Computed values

compound; space group; case; functional; remark; result; experiment
NaLiTi4O8; F-43m; -; LAK; -; density of states within about 0.4 eV of the Fermi level 0.337 states/eV per atom; -
Re2Se3S; -; freestanding sheet; GGA-PBE; -; formation energy -0.25 eV/atom; -
Ba2TiSnO6; P4/mmm; -; HSEsol; -; calculated band gap 3.29 eV; -
Li3NiC4; Immm; -; GGA-PBE; -; volume 10.3 Å³/atom; -
MoVTe4; P-6m2; -; GGA-PBE; doubtful: it includes the strain energy of another functional's geometry; formation energy -0.27 eV/atom; -
CdAs; Fm-3m; -; PET-OMAD-S (machine-learned potential); -; formation energy 0.14 eV/atom; -
HfSiC2; Cm; -; GGA-PBEsol; -; "lattice constant a 5.711 Å; lattice constant b 3.297 Å; lattice constant c 22.12 Å; density 7.384 g/cm³; mean distance to the nearest neighbour 1.967 Å; β of the conventional cell 95.05 °"; -
CsCl-type AlRu; -; -; SevenNet-l3i5 (machine-learned potential); -; "shear modulus (Hill average) 64.58 GPa; Young's modulus (Hill average) 175.6 GPa; elastic constant C11 329.3 GPa; elastic constant C12 147.6 GPa; elastic constant C44 51.26 GPa; Poisson's ratio (Hill average) 0.359"; shear modulus = 106 GPa (polycrystal, experimental column of Table 8), Young's modulus = 271 GPa (polycrystal, experimental column of Table 8), Poisson's ratio = 0.28 (polycrystal, experimental column of Table 8)
Co4N; P-43m; -; GGA-PBE; -; "density of states within about 0.2 eV of the Fermi level 1.082 states/eV per atom; spin polarisation near the Fermi level -32.66 %; largest spin moment on one atom 0.958 μB"; Co4N (Pm-3m): ordered moment = 1.43 μB (film, for Co, 300 K, XMCD)
CoTiF6; Fm-3m; -; SCAN; not the ground state; largest spin moment on one atom 2.786 μB; -
PtAg; P-6m2; -; LDA; doubtful: it includes the strain energy of another functional's geometry; formation energy -0.03 eV/atom; -
Li3CuF6; R-3; -; LAK; doubtful: it includes the strain energy of another functional's geometry; energy relative to the Pna21 structure 6.33 meV/atom; -